Computed values

Ba3GeO (Pnma) / PBEsol+D3(BJ) / calculated VBM–CBM gap 0.27 eV [experimental value: optical gap 0.58 eV (at an unstated temperature, by diffuse reflectance, on a polycrystal)]
Pb3GeO8 (P2), -3% (001) biaxial strain / DFT-HSE06 / calculated VBM–CBM gap 0.67 eV
rutile VO2, shear strain of +4.5% between the [001] and [100] directions / DFT-PBEsol / calculated VBM–CBM gap 0.00 eV [experimental value: unstrained VO2 (P21/c): band gap 0.6 eV (298 K)]
Sr5N2Se2 (C2/m) / DFT (LDA) / calculated VBM–CBM gap 0.61 eV
CsVAs2O7 (C2), +3% (010) biaxial strain / DFT-HSE06 / calculated VBM–CBM gap 3.31 eV
Ba2LuBiO6 (P4/mmm), P4/mmm-type order, 67% pairs of dissimilar atoms / DFT-HSE06 / calculated VBM–CBM gap 1.67 eV
SnSi7C3Ge5 (R3m) / DFT-PBEsol / calculated VBM–CBM gap 0.00 eV
KMgCuSe2 (P2/c), same cell size and shape as KMgCuS2 / DD-PBE0 / calculated VBM–CBM gap 3.19 eV
CrIr3 (Pm-3m) / DFT-HSE06 (remark: doubtful) / calculated VBM–CBM gap 0.00 eV
ordered Cd0.4Zn0.6Te (I-4m2) / r2SCANh / calculated VBM–CBM gap 1.94 eV [experimental value: Cd0.4Zn0.6Te (alloy, zinc blende, F-43m): optical gap 1.7 eV (film, direct; thermally evaporated, annealed at 400 C in Ar, UV-VIS-NIR spectroscopy)]
Ta2SnO6 (C2/c), uniaxial [010] strain of -1% / DD-r2SCANH / calculated VBM–CBM gap 3.57 eV
Mn4CuAgGa2 (Pm) / DFT-r2SCAN / calculated VBM–CBM gap 0.00 eV
Hg3HfSe2Br6 (P21/c) / MS1 / calculated VBM–CBM gap 2.30 eV
Co4PtCu4 (I4/mmm) / DFT-PBEsol / calculated VBM–CBM gap 0.00 eV
ZrTaMo2S8 (Pmm2) / rev-vdW-DF2 / calculated VBM–CBM gap 0.00 eV
LaZn5 (F-43m) / DFT-PBEsol / calculated VBM–CBM gap 0.00 eV
CoRu2Ni (P4/mmm) / DFT-PBEsol / calculated VBM–CBM gap 0.00 eV
ordered Sn2.5Si0.5N4 (R-3m), same cell size and shape as Sn5GeN8 / PBE0 / calculated VBM–CBM gap 2.06 eV
Zr2O (P-3m1), same cell size and shape as Ti2O / mBEEF / calculated VBM–CBM gap 0.00 eV
MgTa2O6 (P42/mnm), -3% (001) biaxial strain / DFT-HSE06 / calculated VBM–CBM gap 4.65 eV [experimental value: MgTa2O6 (P42/mnm): optical gap 4.28 eV (at an unstated temperature, from the absorption edge in transmission, on a single crystal)]
NbMoAl6 (Cmmm) / DFT-HSE06 / calculated VBM–CBM gap 0.00 eV
Rb2LiCrI6 (P-3m1) / r2SCAN0 / calculated VBM–CBM gap 2.71 eV
C4HN5 (P21/c), P = 4 GPa / DD-r2SCANH / calculated VBM–CBM gap 6.23 eV
VTaS4 (P-1) / v2-sregTM / calculated VBM–CBM gap 0.00 eV